{"formula": "ThCr2Si2-type BaRh2As2", "sg": "I4/mmm", "xc": "r²SCAN", "resistivity ρa at T = 300 K [micro-ohm cm]": 37, "resistivity parallel to c at 300 K [micro-ohm cm]": 44}
{"formula": "HfSn2", "sg": "P6222", "xc": "PBEsol+SOC", "resistivity ρa at T = 300 K [micro-ohm cm]": 19, "resistivity parallel to c at 300 K [micro-ohm cm]": 22}
{"formula": "Sc4RhPd3", "sg": "P4/mmm", "xc": "r²SCAN", "resistivity ρa at T = 300 K [micro-ohm cm]": 11, "resistivity parallel to c at 300 K [micro-ohm cm]": 12}
{"formula": "MnCuSb", "sg": "F-43m", "xc": "PBEsol", "resistivity ρa at T = 300 K [micro-ohm cm]": 72, "resistivity parallel to c at 300 K [micro-ohm cm]": 53}
{"formula": "Mo5As4", "sg": "I4/m", "xc": "r²SCAN", "resistivity ρa at T = 300 K [micro-ohm cm]": 83, "resistivity parallel to c at 300 K [micro-ohm cm]": 24}
{"formula": "Mg2Cu", "sg": "Fddd", "xc": "r²SCAN", "resistivity ρa at T = 300 K [micro-ohm cm]": 5.4, "resistivity ρb at T = 300 K [micro-ohm cm]": 6.8, "resistivity parallel to c at 300 K [micro-ohm cm]": 7.5, "lab value": "resistivity = 11.9 μΩ cm (298 K)"}
{"formula": "CaAuIn2", "sg": "Cmcm", "xc": "r²SCAN", "resistivity ρa at T = 300 K [micro-ohm cm]": 13, "resistivity ρb at T = 300 K [micro-ohm cm]": 19, "resistivity parallel to c at 300 K [micro-ohm cm]": 14, "lab value": "resistivity = 25 μΩ cm (295 K)"}
{"formula": "Y4GaGe3", "sg": "Pmm2", "xc": "r²SCAN", "resistivity ρa at T = 300 K [micro-ohm cm]": 16, "resistivity ρb at T = 300 K [micro-ohm cm]": 100, "resistivity parallel to c at 300 K [micro-ohm cm]": 53}
{"formula": "Zr2N", "sg": "P42/mnm", "xc": "r²SCAN", "resistivity ρa at T = 300 K [micro-ohm cm]": 44, "resistivity parallel to c at 300 K [micro-ohm cm]": 16}
{"formula": "Ti6O", "sg": "P-31c", "xc": "r²SCAN", "resistivity ρa at T = 300 K [micro-ohm cm]": 100, "resistivity parallel to c at 300 K [micro-ohm cm]": 87}
{"formula": "MgCrPd6", "sg": "P4/mmm", "xc": "PBEsol", "resistivity ρa at T = 300 K [micro-ohm cm]": 24, "resistivity parallel to c at 300 K [micro-ohm cm]": 36}
{"formula": "HoPdSn", "sg": "Pnma", "xc": "r²SCAN", "resistivity ρa at T = 300 K [micro-ohm cm]": 44, "resistivity ρb at T = 300 K [micro-ohm cm]": 28, "resistivity parallel to c at 300 K [micro-ohm cm]": 42}
{"formula": "SrAl4", "sg": "I4/mmm", "xc": "r²SCAN", "resistivity ρa at T = 300 K [micro-ohm cm]": 16, "resistivity parallel to c at 300 K [micro-ohm cm]": 62}
{"formula": "AlB2-type YB2", "xc": "r²SCAN", "resistivity ρa at T = 300 K [micro-ohm cm]": 14, "resistivity parallel to c at 300 K [micro-ohm cm]": 16, "lab value": "resistivity = 39 μΩ cm (single crystal, in the basal plane, 293 K), resistivity = 39 μΩ cm (300 K)"}
{"formula": "Pd2Zn", "sg": "Pnma", "xc": "r²SCAN", "resistivity ρa at T = 300 K [micro-ohm cm]": 5.4, "resistivity ρb at T = 300 K [micro-ohm cm]": 8.3, "resistivity parallel to c at 300 K [micro-ohm cm]": 5.0}
{"formula": "NdMg12", "sg": "I4/mmm", "xc": "r²SCAN", "resistivity ρa at T = 300 K [micro-ohm cm]": 19, "resistivity parallel to c at 300 K [micro-ohm cm]": 7.8}
{"formula": "MoRhP", "sg": "Pnma", "xc": "r²SCAN", "resistivity ρa at T = 300 K [micro-ohm cm]": 84, "resistivity ρb at T = 300 K [micro-ohm cm]": 37, "resistivity parallel to c at 300 K [micro-ohm cm]": 84}
{"formula": "ZrMoN", "sg": "P4/nmm", "xc": "r²SCAN", "resistivity ρa at T = 300 K [micro-ohm cm]": 18, "resistivity parallel to c at 300 K [micro-ohm cm]": 21}
{"formula": "Zr3O", "sg": "P6322", "xc": "r²SCAN", "resistivity ρa at T = 300 K [micro-ohm cm]": 180, "resistivity parallel to c at 300 K [micro-ohm cm]": 65}
{"formula": "Nb5Sb4", "sg": "I4/m", "xc": "PBEsol+SOC", "resistivity ρa at T = 300 K [micro-ohm cm]": 56, "resistivity parallel to c at 300 K [micro-ohm cm]": 37}
{"formula": "CoNi2", "sg": "Immm", "xc": "PBEsol", "resistivity ρa at T = 300 K [micro-ohm cm]": 1.7, "resistivity ρb at T = 300 K [micro-ohm cm]": 1.9, "resistivity parallel to c at 300 K [micro-ohm cm]": 1.9}
{"formula": "CaCu5-type EuCu5", "xc": "PBEsol", "resistivity ρa at T = 300 K [micro-ohm cm]": 18, "resistivity parallel to c at 300 K [micro-ohm cm]": 6.6, "lab value": "resistivity = 10 μΩ cm (single crystal, along c, 295 K, current along [0001])"}
{"formula": "SrPdIn2", "sg": "Cmcm", "xc": "r²SCAN", "resistivity ρa at T = 300 K [micro-ohm cm]": 23, "resistivity ρb at T = 300 K [micro-ohm cm]": 28, "resistivity parallel to c at 300 K [micro-ohm cm]": 16}
{"formula": "BaSrCuGeSi2", "sg": "Fmmm", "xc": "r²SCAN", "resistivity ρa at T = 300 K [micro-ohm cm]": 54, "resistivity ρb at T = 300 K [micro-ohm cm]": 120, "resistivity parallel to c at 300 K [micro-ohm cm]": 53}